Computed values

cubic CrIr3 in Pm-3m | r2SCAN+SOC | net moment: 0.34 μB/atom
CO2 in Pnma, at 2 GPa | HSE06+D3 | mean electron mass: 0.77 m_e
cubic Co21Ga2B6 in Fm-3m, pressurized to 8 GPa | PBEsol+DMFT | largest lasting moment of a d shell in the paramagnet: 0.545 μB | largest instantaneous moment of a d shell: 1.589 μB | mass enhancement of the quasiparticles: 1.706
monoclinic C10H6B2F4N4 in C2/m, pressurized to 2 GPa | GW (G₀W₀@r2SCAN) | calculated smallest direct gap: 6.489 eV
MgLa2Zn3 in P4/mmm, +3% shear strain between [110] and [001] | DFT (PBEsol) | density of states within about 0.2 eV of the Fermi level: 0.789 states/eV per atom | energy relative to the unstrained cell: 1.990 meV/atom | shear stress: 0.949 GPa
rhombohedral CdZn3S3Te in R3m | Stillinger-Weber (force field) (remark: without LO-TO splitting) | top optical phonon: 435 cm-1
tetragonal Ba2Zn2AsSbF2 in P4mm | CAM-B3LYP | calculated band gap: 2.73 eV
monoclinic C6H8N2 in P21/c, pressurized to 6 GPa | r2SCAN+D3(BJ) | lattice constant a: 4.950 Å | lattice constant b: 4.572 Å | lattice constant c: 10.05 Å | density: 1.646 g/cm³ | mean distance to the nearest neighbour: 1.145 Å | shortest distance from N to its first shell of neighbours: 1.325 Å
cubic Sr2UZnO6 in Fm-3m | DFT (PBEsol) (remark: without LO-TO splitting) | top optical phonon: 785 cm-1
trigonal Sn2Ta2S5Se3 in P3m1, pressurized to 3 GPa | HSE06+D3(BJ) | density of states within about 0.4 eV of the Fermi level: 0.234 states/eV per atom
trigonal Ti5Cu3Ru2 in P3m1, using the Ti5Cu3Al2 cell parameters | DFT (r2SCAN) | mean distance to the nearest neighbour: 2.649 Å | mean distance from the Ru site to its 12 nearest neighbours: 2.729 Å
rhombohedral V2WNb2 in R-3m, using the V2WMn2 cell parameters | DFT (r2SCAN) | mean distance to the nearest neighbour: 2.486 Å | mean distance from the Nb site to its 8 nearest neighbours: 2.543 Å
orthorhombic Au7AgCuSn3 in Imm2 | optB88-vdW | density of states within about 0.4 eV of the Fermi level: 0.311 states/eV per atom
perovskite CdTiO3 in Pnma, -1.6% uniaxial deformation along [001] | EV93 | median energy of the optical transitions: 5.041 eV
orthorhombic MnFe14Si in Cmmm | PET-OMat-S (machine-learned potential) | bulk modulus: 148 GPa
tetragonal Pd9NiAg2 in P4/mmm, -2% equibiaxial strain in (001) | MACE-MPA-0 (machine-learned potential) | energy relative to the unstrained cell: 5.140 meV/atom | mean in-plane stress, positive in tension: -2.833 GPa
orthorhombic Fe4O5 in Cmcm | DFT (r2SCAN) (remark: not the ground state; doubtful) | volume: 9.9 Å³/atom; vs expt.: volume 9.94 Å³/atom (diffraction)
cubic CuAlF4 in P-43m, pressurized to 4 GPa | DFT (PBEsol) (remark: doubtful) | mean electronic relative permittivity: 2.548 | long-wavelength refractive index (mean over directions): 1.596
monoclinic AgIrPt4Al8 in P2/m | DFT (r2SCAN) | energy of formation: -0.90 eV/atom
NbRu3O8 in C2/m, at 10 GPa | DFT (r2SCAN) | lattice constant a: 9.066 Å | lattice constant b: 6.077 Å | lattice constant c: 4.564 Å | density: 6.923 g/cm³ | mean distance to the nearest neighbour: 1.941 Å | shortest distance from Nb to its first shell of neighbours: 1.957 Å
orthorhombic LaTiAgN in Cmcm, using the LaZrAgN cell parameters | DFT (r2SCAN) | calculated band gap: 0.00 eV
tetragonal In2GaPSb2 in I-4m2 | DFT (r2SCAN) | volume: 29.8 Å³/atom
triclinic HfTiZr2O2 in P1, pressurized to 3 GPa | MACE-MPA-0 (machine-learned potential) | volume: 14.8 Å³/atom
orthorhombic CaSn2Te3 in Immm | DFT (PBEsol) (remark: without LO-TO splitting) | top optical phonon: 173 cm-1
monoclinic CuSnS3 in P21/m | rev-vdW-DF2 | density of states within about 0.2 eV of the Fermi level: 0.343 states/eV per atom
monoclinic IrMn3Ag2 in Pm | PBEsol+DMFT | largest lasting moment of a d shell in the paramagnet: 3.700 μB | largest instantaneous moment of a d shell: 3.827 μB
In3Ga5N5As3 in Pmm2 | DFT (r2SCAN) (remark: doubtful) | refractive index at 193 nm: 2.024
orthorhombic C2H6S2 in P212121, under +3% shear between [100] and [010] | rVV10 (remark: doubtful: the result may have an error that comes from the set-up or the analysis) | mean electron mass: 1.53 m_e
orthorhombic In2Te in Fmm2 | rev-vdW-DF2 | density of states within about 0.2 eV of the Fermi level: 0.301 states/eV per atom | mean Fermi velocity: 6.705 10⁵ m/s
monoclinic TlKIn2O2 in Cm | hybrid DFT (HSE06) | density of states within about 0.2 eV of the Fermi level: 0.059 states/eV per atom
monoclinic Ba2YZrO6 in C2/m, pressurized to 20 GPa | DFT (r2SCAN) (remark: doubtful: the average over energy may be far from the value at the Fermi level itself, and can even change the other way) | density of states within about 0.2 eV of the Fermi level: 1.021 states/eV per atom
tetragonal MgSn4Se5 in I4/m | DFT (PBEsol) (remark: without LO-TO splitting) | top optical phonon: 202 cm-1